formula, symmetry, system, functional, remark, result, experiment
tetragonal scheelite bismuth vanadium tetraoxide, -, -, DFT-PBE, -, calculated least direct gap 2.25 eV, -
FeB-type PtY, Pnma, -, optB86b-vdW, -, volume 22 Å³/atom, -
rock-salt europous oxide, -, -, "PET-OMATPES (a learned potential that was trained on r²SCAN), at its own relaxed structure and not DFT's", -, formation energy -3.1 eV/atom, formation enthalpy -592 kJ/mol (298 K)
Li2WO6Te, P21/c, -, MS2, -, volume 12 Å³/atom, "volume 12.21 Å³/atom (293 K, diffraction)"
AuTeI, P21/c, -, PBE0, -, volume 37 Å³/atom, volume 32.36 Å³/atom (diffraction)
MnP-type iridium monosilicide, -, -, DFT-HSE06, -, lattice constant a 5.565 Å; lattice constant b 3.143 Å; lattice constant c 6.345 Å, "a = 5.546 Å (powder, on the paper's own axes)"
LaV2Al20, Fd-3m, -, vdW-DF-cx, -, volume 17 Å³/atom, "volume 16.99 Å³/atom (293 K, diffraction)"
SnFeRh2, I4/mmm, -, rev-vdW-DF2, -, lattice constant a 4.116 Å; lattice constant c 7.056 Å, "a = 4.15, c = 6.91 Å"
LiV3O8 (lithium trivanadate), P21/m, -, DFT (LDA), the highest of several in any direction, LO phonon at Γ 1055 cm⁻¹, -
YNiAl, P-62m, -, optB86b-vdW, -, volume 18 Å³/atom, -
Tb2Ba3P4S16, Pbcn, -, PBE+D3, -, formation energy -1.3 eV/atom, -
huebnerite manganese tungsten oxide, -, -, HSE06+D3, D3 may have made this false, highest phonon at Γ with LO-TO splitting 920 cm⁻¹, -
double perovskite EuBa2SbO6, -, -, r²SCANh, -, spin moment of Eu 5.89 μB, -
SnNbNi2, Fm-3m, -, "HSE06, corrected for spin-orbit coupling", -, formation energy -0.3 eV/atom, -
B2 RuZr, -, -, BEEF-vdW, -, magnetic moment 0.0 μB/atom, -
FeGa3 (iron trigallide), P42/mnm, on the r2SCAN structure, LC-ωPBE, -, calculated band gap 4.9 eV, -
NaB3O5 (sodium triborate), P21/c, -, RPBE, -, lattice constant a 9.504 Å; lattice constant b 11.179 Å; lattice constant c 12.378 Å; cell angle β 91.81 degrees, -
TaCl3 (tantalum(III) chloride), C2/m, -, vdW-DF-cx, -, spin moment of Ta 0.00 μB, -
cubic zirconium tungstate, P213, -, r²SCAN+D3, D3 may have made this false, isotropic shear modulus 31.6 GPa; isotropic Young's modulus 85.8 GPa; isotropic Poisson's ratio 0.356; elastic constant C11 155 GPa; elastic constant C12 72.1 GPa; elastic constant C13 72.1 GPa, "C11 128.4 GPa (alpha, cubic, 300 K, resonant ultrasound), C12 75.5 GPa (0 K, resonant ultrasound)"
Li2GeO3 (lithium metagermanate), Cmc21, -, r²SCAN+D3, -, volume 10 Å³/atom, volume 10.66 Å³/atom (diffraction)
calcite-type vanadium(III) borate, -, -, rev-vdW-DF2, -, spin moment of V 1.58 μB, -
CsCl-type ruthenium monoaluminide, -, -, MS2, -, volume 13 Å³/atom, volume 13.39 Å³/atom (diffraction)
CrOCl (chromium(III) oxide chloride), Pmmn, -, r²SCAN0, -, formation energy -2.2 eV/atom, "formation enthalpy -139 kcal/mol, or -2.01 eV/atom"
OsTe2, Pa-3, -, PBE0, -, formation energy -0.3 eV/atom, -
D03 triiron silicide, -, -, DFT-r2SCAN, -, magnetic moment 1.6 μB/atom, "saturation moment per atom 1.27 μB (D0_3, 6.5 K, bulk, prepared at 800 C)"
LuLa3Se6, Pnnm, -, DFT-HSE06, -, calculated least direct gap 1.06 eV, "band gap 1.26 eV (powder, diffuse reflectance)"
hexagonal vanadium diboride, -, -, SCAN, -, bulk modulus 303 GPa, bulk modulus 322 GPa
H4B2O4 (tetrahydroxydiborane), P21/c, -, r²SCAN+rVV10, -, calculated least direct gap 5.19 eV, -
SmNaP2S6, P21/c, -, r²SCAN0, 4f levels left out, calculated least direct gap 4.88 eV, -
wurtzite-derived beryllium silicon nitride, -, -, rVV10, -, bulk modulus 216 GPa, -
pyrite-type platinum diarsenide, -, -, PBE0, -, elastic constant C33 355 GPa; elastic constant C44 86.4 GPa; elastic constant C66 86.4 GPa, -
Co2MnSn, Fm-3m, -, LAK, -, spin moment of Co 1.43 μB; spin moment of Mn 3.62 μB, "ordered moment 0.75 μB (L2_1, for Co), ordered moment 3.6 μB (L2_1, for Mn)"